Calculated properties

HSE06 hybrid DFT gives MgS5Sn4 (R-3m, #166) a formation enthalpy of -0.56 eV per atom. HSE06 hybrid DFT predicts that ScY2Ga2N5 (R3m) has a density of 4.919 g/cm^3, a mean nearest-neighbor separation of 2.058 Å, an a of 3.443 Å, a unit cell dimension c of 42.65 Å and an average of the 4 shortest interatomic distances from the Y site of 2.211 Å. DFT (PBEsol) gives ordered Ba0.5Sr0.5ZnSn (P-3m1, #164) a N(E) within ~0.2 eV of E_F of 0.255 states/eV per atom. HISS gives hexagonal Gd2O3 (P-3m1) (-1.2% biaxial strain in the (10-10) plane) a max. atomic spin moment m_s of 6.917 μ_B, an energy relative to the unstrained structure of 1.889 meV per atom and an average of the two in-plane principal stresses (tension taken as positive) of -1.797 GPa. TM predicts that Ag2BaP2 (I4/mmm, #139) has a N(E) within ~0.2 eV of E_F of 0.301 states/eV per atom. HSE06 hybrid DFT gives BaSrTe2 (R3m) (remark: doubtful: it includes the strain energy of another functional's geometry) a formation enthalpy of -1.93 eV per atom. DFT (PBEsol) predicts that BiAlS3 (P21/m) has a polycrystalline shear wave velocity of 2.127 km/s and a θ_D from the mean sound velocity of 248.4 K. Experimentally, AgCl (Fm-3m) has a volume of 21.33 Å³/atom (diffraction). DFT (PBEsol) predicts that rocksalt AgCl has a volume per atom of 20.2 Å³ per atom. HSE06 hybrid DFT gives CSi3 (R3m, #160) a calculated band gap of 0.00 eV. Measurements on CdF2 (fluorite, Fm-3m) find a static permittivity of 8.33 (298 K). DFT (PBEsol) gives CdF2 (Pnma) an ε_s of 12.5. r2SCAN meta-GGA gives MnFe2Pd (I4/mmm) (remark: not the ground state) a volume per atom of 13.6 Å³ per atom. r2SCAN meta-GGA predicts that Zn2GeSiN4 (I-42m) (-3% uniaxial strain along [001]) has a volume per atom of 10.6 Å³ per atom.